When ZrS (#63) is calculated with DFT-PBEsol, the average volume per atom is 17.1 Å3/atom. In experiments on ZrS (P4/nmm), the volume is 19.88 Å³/atom (diffraction). When ZrNiSi (P63mc) (on the lattice of TiNiSi) is calculated with DFT-HSE06, the calculated energy band gap is 0.00 eV. We ran SevenNet-0 (machine-learned potential) on Lu$_3$YSb$_2$Se$_2$ (#8) (remark: without LO-TO splitting) and found that its highest phonon wavenumber at q = 0 (without LO–TO splitting) is 158 cm⁻¹. When TaTlSrBaO$_6$ (#216) is calculated with HSEsol, the average electron effective mass is 0.37 mₑ.